DFT results

## CuMg4As3 (P-6m2, No. 187), at 4 GPa
PBE+D3(BJ) results
near-Fermi-level density of states (DOS, window half-width ≈ 0.2 eV): 0.242 states/eV per atom

## GaB5N3Sb3 (C2, No. 5), at 3 GPa
PBE+D3(BJ) results
cell volume per atom: 16.6 Å³/atom

## ScAg2NiF7 (Imma, No. 74)
r2SCAN results
largest on-site spin moment: 1.760 Bohr magnetons

## R-Nb2O5 (C2/m, No. 12)
HSE06@PBE results
calculated direct band gap: 4.881 eV
observed: Nb2O5 (orthorhombic, Pbam): band gap 3.5 eV

## Zn6S5Te (P3m1, No. 156)
revPBE results
formation enthalpy: -0.69 eV/atom

## rhombohedral PbZrO3 (R3m, No. 160)
PBE results
cell volume per atom: 15.1 Å³/atom
observed: PbZrO3 (Pbam): volume 14.27 Å³/atom (100 K, diffraction)

## In2AlNSb2 (I-4m2, No. 119)
PET-OMAD-S (machine-learned potential) results
min. optical phonon freq. at Γ (imag. as negative): 44.09 1/cm

## ScTaO4 (Pc, No. 7), at 12 GPa
PBE0 results
calculated bandgap energy: 5.81 eV

## WP2 (C2/m), -3% uniaxial strain along [010]
PET-MAD-S 1.6 (machine-learned potential) results
cell volume per atom: 14.4 Å³/atom
observed: unstrained WP2 (C2/m): volume 14.60 Å³/atom (diffraction)

## NaGe5 (P-421m, No. 113), -2% uniaxial strain along [110]
PBEsol results
near-Fermi-level density of states (DOS, window half-width ≈ 0.4 eV): 0.196 states/eV per atom
σ_uniaxial (tensile > 0): -2.756 GPa

## Na2Ag2SeTe (P4mm)
PET-MAD-S 1.6 (machine-learned potential) results
cell volume per atom: 23.8 Å³/atom

## LuYOsZn (F-43m, No. 216)
PBE results
near-Fermi-level density of states (DOS, window half-width ≈ 0.2 eV): 0.577 states/eV per atom
Fermi velocity averaged over the Fermi surface: 5.118 10⁵ m/s